crystal & space group & expt. & method & formation energy [eV per atom] \\
\hline
HfS2 & Fd-3m & - & DFT (r2SCAN) & -1.8 \\
GeKLaS4 & P21 & - & r²SCAN+rVV10 & -1.5 \\
MnO8Pt3 & R-3m & - & r²SCAN+rVV10 & -0.9 \\
Ba2NiTeO6 & R-3m & - & r²SCAN+U & -2.2 \\
GaNi2O6Sb & R3 & - & r²SCAN+U & -1.6 \\
NiS6V3 & P-1 & - & DFT (r2SCAN) & -1.0 \\
Se2Te & R-3m & - & r²SCAN+rVV10 & 0.0 \\
Ag2ZnSiO4 & I-4 & - & DFT (r2SCAN) & -1.6 \\
baddeleyite-type TiO2 & P21/c & TiO2 (P42/mnm): formation enthalpy = -943.9 kJ/mol (298 K, CODATA review of thermochemical data) & DFT (r2SCAN) & -3.3 \\
Sr3MnTiO7 & I4mm & - & r²SCAN+U & -3.0 \\
CaF6Zr & Cmme & - & DFT (r2SCAN) & -4.1 \\
Mn2VS6 & C2/m & - & r²SCAN+rVV10 & -0.9 \\
BaSrMn2O6 & P63/mmc & - & r²SCAN+U & -2.5 \\
BaFe2LaO6 & P4/mmm & - & DFT (r2SCAN) & -2.5 \\
ordered Cd0.5Zn0.5Se & P3m1 & - & r²SCAN+rVV10 & -0.7 \\
Cd2HgS2Se & Cmc21 & - & r²SCAN+rVV10 & -0.6 \\
Ba2GaO5Sc & Imma & - & DFT (r2SCAN) & -3.0 \\
CsCeCuS3 & Cmcm & - & r²SCAN+rVV10 & -1.6 \\
KAs4O6Cl & P6/mmm & - & r²SCAN+rVV10 & -1.5 \\
ClO4Sb3 & P2/c & - & DFT (r2SCAN) & -1.4 \\
NbO8Te2Y & Cmce & - & DFT (r2SCAN) & -2.3 \\
AlFeO5P & P21/c & - & r²SCAN+U & -2.6 \\
AgInO8Se2 & C2/m & - & DFT (r2SCAN) & -0.9 \\
LiZnN & F-43m & formation enthalpy = -137 kJ/mol (powder, high-temperature oxide melt drop solution calorimetry) & DFT (r2SCAN) & -0.4 \\
CN2O2Pr2 & P-3m1 & - & DFT (r2SCAN) & -2.2 \\
AgCrTeO6 & Cc & - & DFT (r2SCAN) & -1.2 \\
BeCd4Se5 & I-4 & - & r²SCAN+rVV10 & -0.8 \\
BaVO3 & P1 & - & r²SCAN+U & -2.9 \\
TbBS3 & Pna21 & - & DFT (r2SCAN) & -1.4 \\
scheelite-type NaTcO4 & I41/a & - & DFT (r2SCAN) & -1.8 \\
BrIPb & Pnma & - & r²SCAN+rVV10 & -0.9 \\
Mg2OSe & Pmmn & - & DFT (r2SCAN) & -2.2 \\